{"formula": "Al3GaN4", "sg": "Pm-3m", "case": "at 6 GPa", "xc": "PBEsol", "lattice constant a [Å]": 4.065, "density [g/cm³]": 5.112, "mean distance to the nearest neighbour [Å]": 2.032, "shortest distance from N to its first shell of neighbours [Å]": 2.032, "longest distance from N to its first shell of neighbours [Å]": 2.032, "change in volume [%]": -2.207}
{"formula": "Sn3Bi2", "sg": "Pn-3m", "xc": "MACE-MPA-0 (machine-learned potential)", "volume [Å³ per atom]": 40}
{"formula": "SnSi3", "sg": "C2/m, no. 12", "xc": "PBE", "mean distance from the Sn site to its 4 nearest neighbours [Å]": 2.642}
{"formula": "FeAlO3", "sg": "R32", "case": "at 4 GPa", "xc": "PBEsol", "lowest optical phonon at the zone centre (negative if imaginary) [cm⁻¹]": 216.7}
{"formula": "LaSc4InN6", "sg": "C2/m", "xc": "LDA", "calculated smallest direct gap [eV]": 1.351}
{"formula": "Li2SO4", "sg": "Cmcm, no. 63", "xc": "PBEsol", "static dielectric constant": 11}
{"formula": "Al5P4As", "sg": "I-4", "case": "-2% biaxial strain in the (001) plane", "xc": "PBEsol", "static dielectric constant": 11}
{"formula": "Sr2KAsCl2", "sg": "P-6m2, no. 187", "xc": "PBE+D2", "formation energy [eV per atom]": -1.8}
{"formula": "B2 AgMg", "sg": "Pm-3m", "xc": "r²SCAN", "remark": "doubtful", "volume [Å³ per atom]": 18, "measured": "volume 18.00 Å³/atom (diffraction)"}
{"formula": "Al2CuCo", "sg": "P4/mmm, no. 123", "xc": "LDA", "density of states within about 0.2 eV of the Fermi level [states/eV per atom]": 0.525, "mean Fermi velocity [10⁵ m/s]": 4.637}
{"formula": "InScBN3", "sg": "P3m1, no. 156", "xc": "LDA", "mean electron effective mass [electron masses]": 0.38}
{"formula": "WSeTe", "sg": "P63mc, no. 186", "case": "(0001) in-plane biaxial strain of +1.5%, no out-of-plane cell relaxation", "xc": "PBEsol", "calculated band gap [eV]": 0.6}
{"formula": "NbSi3C4", "sg": "P-4m2", "xc": "PBE", "remark": "doubtful: it includes the strain energy of another functional's geometry", "formation energy [eV per atom]": 0.0}
{"formula": "Pt", "xc": "WC", "volume [Å³ per atom]": 15, "measured": "volume 15.08 Å³/atom (diffraction)"}
{"formula": "Al6Cu2NiMn3", "sg": "P2/m, no. 10", "xc": "SevenNet-0 (machine-learned potential)", "volume [Å³ per atom]": 13}
{"formula": "NiI2", "case": "free-standing 2D crystal", "xc": "PW91+U", "remark": "without LO-TO splitting", "highest zone-center phonon frequency [cm⁻¹]": 180}